| crystal | space group | system | theory | remark | average volume per atom [Å³/atom] | measured |
|---|---|---|---|---|---|---|
| InFeNiO4 | R3m | - | GGA-PBE | - | 11.9 | - |
| SbNbTe4 | Cmmm | - | LDA | - | 31.7 | - |
| AuS2 | Fmmm | - | LDA | doubtful: it relaxed to a cell whose proportions differ from the given one's by over 8% | 18.7 | - |
| GeSi3O8 | Immm | -1.5% biaxial strain in the (001) plane | PET-MAD-S 1.6 (machine-learned potential) | - | 8.0 | - |
| CdPbO2 | P4mm | at 1.5 GPa | rev-vdW-DF2 | - | 16.9 | - |
| In2NSe | R-3m | - | PET-OMat-S (machine-learned potential) | - | 18.7 | - |
| B2 FeSi | - | - | WC | - | 10.3 | - |
| La2O2Se | P-3m1 | +1% biaxial strain in the (10-10) plane | r²SCAN | - | 21.0 | unstrained La2O2Se (P-3m1): volume = 20.44 Å³/atom (diffraction) |
| InGaO3 | R3c | - | PET-OMat-S (machine-learned potential) | - | 11.5 | InGaO3 (P63/mmc): volume = 11.42 Å³/atom (diffraction) |
| HfTi3VN5 | Cm | +1% biaxial strain in the (100) plane | MACE-MPA-0 (machine-learned potential) | - | 10.0 | - |
| Ir3CuAl12 | Pmm2 | at 10 GPa | GGA-PBE | - | 14.6 | - |
| Ga2AlP3 | P3m1 | -1% uniaxial strain along [0001] | LDA | - | 20.0 | - |
| HfZr4CN4 | R-3m | +2% biaxial strain in the (11-20) plane | LDA | - | 12.0 | - |
| CoCu | P3m1 | +1.5% biaxial strain in the (0001) plane | MEAM (force field) | - | 11.7 | - |
| wurtzite CuI | - | - | GGA-PBE | - | 28.1 | volume = 28.51 Å³/atom (diffraction) |
| Sr2SnNbO6 | P4/mmm | - | r²SCAN | - | 13.4 | - |
| AgNbO3 | P4/mbm | - | MACE-MPA-0 (machine-learned potential) | - | 12.7 | AgNbO3 (Pbcm): volume = 12.15 Å³/atom (292 K, diffraction) |
| GeSb2Se2Te2 | R-3m | - | GGA-PBEsol | - | 26.0 | - |
| cubic HfO2 | Fm-3m | - | r²SCAN | - | 10.6 | volume = 11.15 Å³/atom (diffraction) |
| Mg2Al5 | I4/mmm | - | SevenNet-l3i5 (machine-learned potential) | - | 18.0 | - |
| YLuO3 | P63/mmc | - | GGA-PBE | - | 14.8 | - |
| Sc6CoTe2 | P-62m | - | GGA-PBEsol | - | 20.8 | - |
| In7PAs3Sb3 | Imm2 | -1% biaxial strain in the (001) plane | GGA-PBE | - | 31.7 | - |
| Pt2SSe3 | Pm | - | GFN1-xTB (tight binding) | doubtful: it relaxed to a cell whose proportions differ from the given one's by over 8% | 19.1 | - |
| AlB2P3 | P-6m2 | - | PBE+D3(BJ) | - | 15.4 | - |
| HfZrNb2O8 | Amm2 | +1% biaxial strain in the (001) plane | PET-MAD-S 1.6 (machine-learned potential) | - | 11.0 | - |
| In6P5As | C222 | +2.4% biaxial strain in the (001) plane | GFN1-xTB (tight binding) | - | 27.3 | - |
| WTi3Si4 | Pm | at 2.5 GPa | MACE-MPA-0 (machine-learned potential) | - | 14.2 | - |
| MgCdZnO3 | P-3m1 | +2% biaxial strain in the (11-20) plane | GGA-PBEsol | - | 10.9 | - |
| hcp Co | P63/mmc | - | EAM (force field) | - | 11.1 | volume = 11.07 Å³/atom (diffraction) |
| InAl3O6 | R3 | - | MACE-MPA-0 (machine-learned potential) | - | 9.7 | - |
| Ga3PAsSb | P3m1 | +0.75% biaxial strain in the (0001) plane | PET-OMat-S (machine-learned potential) | - | 25.1 | - |